Computed values

| Crystal | Symmetry | Method | Result | measured |
|---|---|---|---|---|
| vanadium chloride (VCl₃) | R-3 | r2SCAN+rVV10 | volume 23.0 Å^3/atom | volume = 22.62 Å³/atom (diffraction) |
| NaAg(OH)₂ | C2/m | HSE06 hybrid DFT | heat of formation -0.97 eV per atom | - |